{"formula": "A15 Nb3Si", "experimental value": "band gap = 0 eV (A15, a metal, no gap)", "xc": "PBEsol+DMFT", "theoretical energy gap [eV]": 0.00}
{"formula": "triclinic Hg3STe2", "sg": "P1", "xc": "DFT (PBEsol)", "hole effective mass (harmonic mean over directions) [mₑ]": 0.779}
{"formula": "orthorhombic BaTeBr", "sg": "Immm", "xc": "hybrid DFT (HSE06)", "theoretical density [g/cm^3]": 4.769, "average distance from each atom to its closest neighbor [Å]": 3.113, "unit-cell edge length a [Å]": 4.857, "b [Å]": 6.244, "c-axis lattice parameter [Å]": 15.84, "mean radius of the first coordination shell around the tellurium site [Å]": 2.783}
{"formula": "trigonal TaZr3C2", "sg": "P-3m1", "xc": "DFT (LDA)", "N(E) within ~0.4 eV of E_F [states/eV per atom]": 0.798}
{"formula": "monoclinic FeLaBaAsO6", "sg": "Cm", "xc": "hybrid DFT (HSE06)", "theoretical energy gap [eV]": 2.12}
{"formula": "triclinic IFCl2", "sg": "P-1", "xc": "rVV10", "theoretical E_g^dir [eV]": 1.558}
{"formula": "TiNiSi-type CoMnSi", "case": "+3% biaxial strain in the (001) plane, other dimensions held", "experimental value": "unstrained CoMnSi (Pnma): ordered moment = 2.2 μB (for Mn, roughly, in the non-collinear state)", "xc": "DFT (r2SCAN)", "N(E) within ~0.4 eV of E_F [states/eV per atom]": 0.298, "spin polarisation of the electronic states near the Fermi level [%]": -0.55, "largest local magnetic moment (spin contribution) [μB]": 3.557}
{"formula": "HfTaGaC", "sg": "P-3m1", "xc": "PET-MAD-S 1.6 (machine-learned potential)", "elastic modulus C44 [GPa]": 125.2, "VRH Poisson's ratio": 0.231, "longitudinal wave speed c_L in a polycrystal [km/s]": 4.994, "shear sound speed (polycrystalline) [km/s]": 2.954, "θ_D from the mean sound velocity [K]": 393.7}
{"formula": "orthorhombic Rb2I3BrF2", "sg": "Pmm2", "xc": "PBE0-1/3+SOC", "remark": "doubtful: it includes the strain energy of another functional's geometry", "energy difference ΔE with respect to the I4mm ordered configuration [meV per atom]": -6.646}
{"formula": "Fe6GaAl5", "sg": "Cmmm", "case": "spins ferromagnetic", "xc": "vdW-DF-C09", "N(E) within ~0.4 eV of E_F [states/eV per atom]": 1.124, "spin polarisation of the electronic states near the Fermi level [%]": -57.33, "largest local magnetic moment (spin contribution) [μB]": 0.833}
{"formula": "monoclinic ZnPb4SeTe4", "sg": "Cm", "xc": "revM06", "theoretical energy gap [eV]": 1.67}
{"formula": "trigonal WTeO6", "sg": "P3", "xc": "HSEsol", "strong-absorption edge at α = 10 × 10⁴ cm⁻¹ [eV]": 3.986, "reflectivity at 589 nm [%]": 16.52, "index of refraction at 589 nm": 2.370, "k (589 nm)": 0.000, "index of refraction at 193 nm": 1.606, "k (193 nm)": 1.264}
{"formula": "rhombohedral AlHgN3O6", "sg": "R3", "xc": "DFT (PBEsol)", "hole effective mass (harmonic mean over directions) [mₑ]": 4.153}
{"formula": "tetragonal AgCo6Ni", "sg": "P4/mmm", "xc": "EAM (force field)", "lowest zone-centre optic mode frequency (negative when imaginary) [1/cm]": 117.3}
{"formula": "monoclinic Ni2PdPtSiGe3", "sg": "Pm", "case": "-0.8% uniaxial strain along [001]", "xc": "rSCAN", "N(E) within ~0.2 eV of E_F [states/eV per atom]": 0.307}
{"formula": "orthorhombic ruthenium carbide (RuC)", "sg": "Immm", "xc": "PBEsol+DMFT", "max. long-lived d moment (PM state) [μB]": 0.104, "highest instantaneous on-site magnetic moment of the d electrons [μB]": 1.551, "m*/m_band": 1.158}